Computed values

Ti-Zn-Sn compound Ti$_6$ZnSn (No. 123), -1.5% isotropic strain within the (001) plane by DFT-PBEsol (remark: doubtful: the average over energy may be far from the value at the Fermi level itself, and can even change the other way) => near-Fermi-level density of states (DOS, window half-width ≈ 0.2 eV) 1.002 states/eV per atom
strontium cobalt antimonide (SrCoSb) (No. 194) by OFR2 (remark: doubtful) => near-Fermi-level density of states (DOS, window half-width ≈ 0.2 eV) 1.111 states/eV per atom
Na$_2$Ge$_4$O$_9$ (No. 29) by DFT-PBEsol => polycrystalline shear wave velocity 2.652 km s⁻¹, elastic-constant Debye temperature T$_D$ 382.9 K
lanthanum bismuth sulfide (La$_4$BiS$_7$) (No. 115), under 1 GPa by PET-OMat-S (machine-learned potential) => V/N 23.8 Å3/atom
ordered Mg$_{0.5}$Zn$_{0.5}$LaSn (No. 71) by DFT-HSE06 => formation energy -0.67 eV/atom
Mn-Pt compound Mn$_3$Pt (No. 115), (100) in-plane biaxial strain of +4.5%, no out-of-plane cell relaxation by MS-B86bl => magnetic moment per atom 0.00 μ_B/atom
barium silver bismuth telluride (BaAgBiTe$_3$) (No. 11) by DFT-HSE06 => calculated bandgap energy 1.29 eV
La-Pd-Ni-Bi compound La$_2$PdNiBi$_2$ (No. 187) by AM05 => V/N 24.9 Å3/atom
Co-Rh-Al compound Co$_2$Rh$_3$Al$_4$ (No. 47) by PET-OMat-S (machine-learned potential) => V/N 16.4 Å3/atom
ordered Ga$_{0.5}$Al$_{0.5}$As$_{0.25}$Sb$_{0.75}$ (No. 25), Pm atomic arrangement by DFT-PBEsol => V/N 27.3 Å3/atom
β-magnesium molybdate, -2.25% isotropic strain within the (001) plane by DFT-PBEsol => calculated lowest direct bandgap 3.576 eV; vs experiment: MgMoO4 (C2/m): optical gap = 4.97 eV (the energy at which the edge's Urbach tails converge, from 100 to 500 K, by optical absorption, on a single crystal)
tungsten phosphide (WP$_4$) (No. 15) by r2SCAN+rVV10 (remark: doubtful: it includes the strain energy of another functional's geometry) => formation energy -0.30 eV/atom
Fe-Ni compound Fe$_3$Ni (No. 71) by PBEsol+DMFT => largest lasting magnetic moment of any d shell in the paramagnetic regime 1.948 μB, max. instantaneous d moment 2.429 μB
cobalt zirconium silicide (Co$_2$ZrSi$_2$) (No. 139) by DFT-r2SCAN => lattice parameter a 3.719 Å, lattice parameter c 9.601 Å, density ρ 6.634 g cm⁻³, mean nearest-neighbour distance 2.356 Å
RhSBr (No. 156) by rev-vdW-DF2 => V/N 20.5 Å3/atom
Tl$_2$NbO$_3$F (No. 107), -1% strain applied along the [100] axis by DFT-r2SCAN => V/N 16.9 Å3/atom
LuCoGaO4 (Cm), at 12 GPa by DFT-r2SCAN => effective mass of electrons 0.42 m₀
cobalt tungsten germanide (Co$_2$WGe$_3$) (No. 115) by MACE-MPA-0 (machine-learned potential) => G$_{VRH}$ 59.23 GPa, E$_{VRH}$ 157.9 GPa, elastic stiffness constant C$_{11}$ 236.5 GPa, elastic stiffness constant C$_{12}$ 107.3 GPa, elastic stiffness constant C$_{13}$ 116.5 GPa, elastic stiffness constant C$_{33}$ 270.1 GPa
zirconium manganese aluminum silicide (Zr$_3$MnAl$_3$Si$_2$) (No. 189) by rMS-RPBEl => calculated bandgap energy 0.00 eV
RuW$_3$C$_2$N$_2$ (No. 156) by DFT-HSE06 => calculated bandgap energy 0.00 eV
Sc-Hf-Ir-Co compound ScHfIrCo (No. 216), -1% isotropic strain within the (110) plane by DFT (LDA) => near-Fermi-level density of states (DOS, window half-width ≈ 0.2 eV) 0.763 states/eV per atom, mean Fermi speed 3.817 10⁵ m/s, degree of spin polarisation around E$_F$ -5.79 %, maximum local spin moment 0.228 μB, E$_{strained}$ − E$_{unstrained}$ 2.662 meV per atom, mean in-plane stress (negative in compression) -2.584 GPa
PbBiAsO$_5$ (No. 2) by DFT-PBEsol => bulk modulus 31 GPa
Li$_{10}$SiP$_2$Se$_{12}$ (No. 105) by DFT-PBEsol => hole effective mass m$_h$* harmonically averaged over directions 1.747 m₀
GaAsS4 (I-4) by DFT-PBEsol => bulk modulus 20 GPa
tantalum iron phosphide (Ta$_6$FeP$_2$) (No. 189) by TM => formation energy -0.51 eV/atom
K2Au2TiTe4 (C222) by PET-MAD-S 1.6 (machine-learned potential) (remark: without LO-TO splitting) => top zone-centre optical mode 281 1/cm
Be$_3$Zn$_3$Se$_5$Te (No. 156) by DFT-PBEsol => lowest zone-center optical phonon frequency (negative if imaginary) 29.44 1/cm
Cr-Ir compound Cr$_3$Ir (No. 223), -1.5% isotropic strain within the (001) plane by DFT-r2SCAN => V/N 12.0 Å3/atom; vs experiment: unstrained Cr3Ir (Pm-3n): volume = 12.85 Å³/atom (diffraction)
Ti2Fe (I4/mmm), +0.5% biaxial strain in the (110) plane by SCAN+rVV10 => calculated bandgap energy 0.00 eV
NdSiO (No. 12) by DFT-HSE06 (remark: not the ground state) => magnetic moment per atom 0.00 μ_B/atom
Eu2GeN2O2 (P-3m1) by SevenNet-0 (machine-learned potential) => lowest zone-center optical phonon frequency (negative if imaginary) 58.71 1/cm
bismuth tungsten oxide (No. 41), +2% isotropic strain within the (100) plane by DFT-PBEsol => hole effective mass m$_h$* harmonically averaged over directions 3.287 m₀, E$_{strained}$ − E$_{unstrained}$ 4.184 meV per atom, mean in-plane stress (negative in compression) 2.341 GPa